Calculated properties

1. monoclinic K1 S8 Sb5 [Pc]: r2SCAN-L energy of formation -0.5 eV per atom
2. orthorhombic Ca2 Cu1 O3 [Immm]: revTPSS calculated band gap 0.6 eV [lab value: band gap = 1.7 eV (electron spectroscopy)]
3. rhombohedral F3 In1 [R-3c]: DFT-PBE energy of formation -2.5 eV per atom [lab value: formation enthalpy = -1189.9 kJ/mol (298 K)]
4. orthorhombic Ba2 In1 Sm1 Te5 [Cmc2_1]: PBE0 lattice constant a 4.576 Å, lattice constant b 20.515 Å, lattice constant c 14.306 Å [lab value: a = 4.535, b = 20.151, c = 14.086 Å (153 K, diffraction, on the paper's own axes)]
5. B2 YAu [Pm-3m]: DFT-r2SCAN volume 23 Å³ per atom [lab value: volume = 22.54 Å³/atom (diffraction)]
6. rock-salt BaSe [Fm-3m]: PBE+D3 energy of formation -2.1 eV per atom [lab value: formation enthalpy = -89 kcal/mol (298.15 K)]
7. CsH2PO4 [P21/m]: r2SCAN+rVV10 lattice constant a 4.884 Å, lattice constant b 6.207 Å, lattice constant c 7.721 Å, cell angle β 107.40 degrees [lab value: a = 7.912, b = 6.383, c = 4.88 Å (X-ray diffraction, on the paper's own axes)]
8. zinc-blende CdSe: DFT-PBE volume 30 Å³ per atom [lab value: CdSe (P63mc): volume = 28.05 Å³/atom (diffraction)]
9. vysotskite (PdS) [P4_2/m]: HSEsol volume 17 Å³ per atom [lab value: volume = 17.07 Å³/atom (diffraction)]
10. orthorhombic Cr2 O4 Si1 [Fddd]: DFT (LDA) (remark: it relaxed far from the starting structure; in its own antiferromagnetic order) net moment 0.0 μB per atom
11. δ-CsSnI3: optB86b-vdW lattice constant a 10.394 Å, lattice constant b 4.717 Å, lattice constant c 17.657 Å [lab value: a = 10.35, b = 4.763, c = 17.684 Å (300 K, X-ray diffraction, on the paper's own axes)]
12. orthorhombic H3 O6 Rb1 Se2 [P2_12_12_1], r²SCAN-relaxed geometry: HSE06 with spin-orbit coupling calculated least direct gap 5.70 eV [lab value: optical gap = 4.84 eV (single crystal, 293 K, optical absorption edge)]
13. marcasite RuP2: r2SCAN-L volume 15 Å³ per atom [lab value: volume = 14.42 Å³/atom (diffraction)]
14. cubic Nd3 Te4 [I-43d]: r2SCAN0 energy of formation -1.9 eV per atom
15. double perovskite Ba2MgWO6 [Fm-3m]: DFT-PBE calculated least direct gap 2.95 eV
16. A15 V3Si [Pm-3n]: HSEsol volume 12 Å³ per atom [lab value: volume = 13.30 Å³/atom (diffraction)]
17. monoclinic Al1 O8 Te2 V1 [P2_1/c]: r2SCANh calculated least direct gap 3.92 eV [lab value: band gap = 2.9 eV (UV-vis diffuse reflectance)]
18. rock-salt SnTe [Fm-3m]: LAK (remark: negative for an imaginary frequency, so the structure is unstable in this method; without LO-TO splitting) top optical phonon -104 cm⁻¹ [lab value: zone-centre TO phonon = 3.2 meV (rock salt, 4 K)]
19. tetragonal Cu1 Fe1 Se2 [P-42m]: DFT-PBEsol spin moment of Fe 2.49 μB
20. spessartine (Mn3Al2Si3O12): DFT-PBE volume 10 Å³ per atom [lab value: volume = 9.77 Å³/atom (103 K, diffraction)]
21. Pb5(PO4)3Cl [P63/m]: HSEsol calculated least direct gap 4.72 eV
22. Ru2VGe [Fm-3m]: rVV10 calculated band gap 0.0 eV
23. MAX-phase Ti2AlN: RPBE isotropic shear modulus 114 GPa, isotropic Young's modulus 272 GPa, isotropic Poisson's ratio 0.194, elastic constant C11 298 GPa, elastic constant C12 63.4 GPa, elastic constant C13 84.0 GPa [lab value: shear modulus = 120 GPa (211 MAX phase), Young's modulus = 286 GPa (MAX phase, hexagonal), Poisson's ratio = 0.18 (MAX phase, hexagonal)]
24. cubic Mo3 Sb7 [Im-3m]: BLYP spin moment of Mo 0.00 μB